DFT results

With DFT-PBEsol, we obtain for the (11-20) surface of LiBa2AgP2 (P-6m2) (4.4 Å film) a calculated bandgap of 0.68 eV.
With DFT-PBEsol, we obtain for CdBe₂SeS₂ (Cc) a volume of 18.0 Å³/atom.
Calculations on neutral antisite Li on the Si sublattice (Li_Si) in Li₂SiO₃ (Cmc2₁) (supercell size: 36 atoms, reference: pure elements) with DFT (r2SCAN) yield a formation energy of 10.19 eV.
Calculations on La₂Ni₃Si₂ (001) (C2/m) (thickness t = 5.9 Å) with DFT-PBEsol yield a near-Fermi-level density of states (DOS, window half-width ≈ 0.2 eV) of 0.779 states/eV per atom.
With DFT (r2SCAN), we obtain for Pt₈In (001) (I4/mmm) (thickness t = 5.9 Å) a workfunction of 5.50 eV.
With BEEF-vdW, we obtain for HfZr₅N₅ (C2/m) a near-Fermi-level density of states (DOS, window half-width ≈ 0.4 eV) of 0.386 states/eV per atom.
Calculations on Rb₃Mn₂Br₇ (I4/mmm) with r2SCAN+rVV10 (remark: not the ground state) yield a highest spin magnetic moment among all atomic sites of 4.604 Bohr magnetons.
With DFT (LDA), we obtain for a neutral vacant Ge site (Va_Ge) in CePd₂Ge₂ (I4/mmm) (simulation box of 25 atoms) a near-Fermi-level density of states (DOS, window half-width ≈ 0.4 eV) of 2.321 states/eV per atom, a spin polarization near the Fermi level of 37.68 %, a net spin magnetic moment per cell of 2.85 Bohr magnetons and a highest spin magnetic moment among all atomic sites of 0.524 Bohr magnetons.
With r2SCAN+D3(BJ), we obtain for a two-dimensional structure of Ge₂PtSe₂Te₂ (C2/m) (1L nanosheet) an electron affinity χ of 4.68 eV.
Calculations on Sn substituting for Ga (Sn_Ga) (site 3 of 4) in Ga₂AlAsSb₂ (Pm) (substitution level 1/8) with hybrid DFT (HSE06) (remark: doubtful: it includes the strain energy of another functional's geometry) yield an energy of substitution of 1.33 eV.
Calculations on Fe₅Ge (112̄0) (P3̄m1) (thickness t = 6.0 Å) with DFT-PBEsol yield a surface energy σ of 2.44 J m-2.
Calculations on PtNi6Sn (P-6m2) with hybrid DFT (HSE06) (remark: doubtful: the cells may be in different spin or electronic states, so their differences needn't come from the stated change) yield a near-Fermi-level density of states (DOS, window half-width ≈ 0.4 eV) of 0.435 states/eV per atom, a spin polarization near the Fermi level of -38.84 % and a highest spin magnetic moment among all atomic sites of 0.785 Bohr magnetons.
Calculations on the (100) surface of In5PAs4 (Imm2) (8.6 Å film) with DFT-PBEsol yield an electron affinity χ of 4.04 eV.
Experiment gives NiGe (Pnma) a volume of 13.40 Å³/atom (diffraction). Calculations on NiGe (P6/mmm) with DFT (r2SCAN) yield a volume of 13.9 Å³/atom.
With MS0, we obtain for Cs₆GaBAs₄ (C2) a volume of 43.4 Å³/atom.
Calculations on the (11-20) surface of Cd2Zn2S3Te (R3m) (10.1 Å film) with r2SCAN+SOC (remark: doubtful: it includes the strain energy of another functional's geometry) yield a surface energy σ of 0.19 J m-2.